Simulation summary

CuPt-type GaInP2 by MACE-MPA-0 (machine-learned potential) (remark: without LO-TO splitting) → maximum zone-center phonon frequency (no LO-TO splitting) 341 cm⁻¹; vs lab value: GaInP2 (alloy, F-43m): highest zone-centre phonon = 372 cm⁻¹ (infrared transmission)
NiAs-type manganese monoselenide by HSE06 hybrid DFT → computed band-gap energy 1.9 eV; vs lab value: MnSe (NaCl type, Fm-3m): band gap = 2.5 eV
Li3SnZn (space group R3m, #160), uniaxial [0001] strain of +3.6%, laterally clamped by PET-MAD-S 1.6 (machine-learned potential) → total energy per atom referenced to zero strain 5.409 meV atom⁻¹, uniaxial stress (tension positive) 2.707 GPa
In2MnSr (space group I4/mmm, #139) by MACE-MPA-0 (machine-learned potential) (remark: not the ground state) → Hill shear modulus 17.01 GPa, VRH-averaged elastic modulus E 43.32 GPa, c11 69.66 GPa, c12 17.56 GPa, c13 26.08 GPa, c33 30.15 GPa
GePt2Si (space group Pmn2_1, #31), +0.5% isotropic strain within the (010) plane by SevenNet-l3i5 (machine-learned potential) → total energy per atom referenced to zero strain 0.297 meV atom⁻¹, average in-plane stress (tensile positive) 0.584 GPa
InAlPAs (space group P3m1), +1.5% uniaxial strain along [11-20] by PET-MAD-S 1.6 (machine-learned potential) → lowest optical phonon frequency at Γ (imaginary shown as negative) 73.37 cm⁻¹
HfPtS4 (space group P2/m, #10) by PBE+D3(BJ) → cell length a 5.623 Å, cell parameter along the b axis 3.596 Å, c lattice constant 5.883 Å, density 7.011 g/cm3, average nearest-neighbor distance 2.446 Å, ∠(a, c) of the conventional cell 92.23 deg
Hf3S8Zr (space group C2/m, #12), +1.5% isotropic strain within the (100) plane by PBE+D3(BJ) → maximum distance from S to its first-shell neighbors 2.568 Å, (100) out-of-plane strain -0.612 %
wurtzite gallium monoarsenide by HSE06 hybrid DFT → computed band-gap energy 0.9 eV; vs lab value: GaAs (phase not stated): band gap = 1.42 eV (approximate, undoped)
zinc gallium oxide spinel, uniaxial strain ∥ [111]: +2.4% by DFT-LDA → total energy per atom referenced to zero strain 5.261 meV atom⁻¹, uniaxial stress (tension positive) 6.960 GPa
Ga4Se3Te (space group P3m1, #156), (0001) plane strained biaxially by +2.4%, remaining dimensions unchanged by PET-OMat-S+D3(BJ) (machine-learned potential) → total energy per atom referenced to zero strain 9.477 meV atom⁻¹, average in-plane stress (tensile positive) 2.324 GPa
wurtzite AlSb (space group P63mc) by PBE0 → computed minimum direct band gap 2.255 eV; vs lab value: AlSb (zincblende, F-43m): smallest direct gap = 2.22 eV
Mo4S3Te5 (space group Cm) by r2SCAN+rVV10 → shortest Te–neighbor distance in the first coordination shell 2.700 Å, maximum distance from Te to its first-shell neighbors 2.736 Å
WMoTe4, sheet, -1% biaxial strain in its plane by PBE0@PBE → computed band-gap energy 2.3 eV
AlAs6Ga5 (space group P3m1, #156), uniaxial [1-100] strain of +1.6%, laterally clamped by HSE06@PBE → computed band-gap energy 0.8 eV
MgO2Zn (space group Pmn2_1, #31), uniaxial strain ∥ [001]: +3% by DFT (PBE) → volume 12 Å^3/atom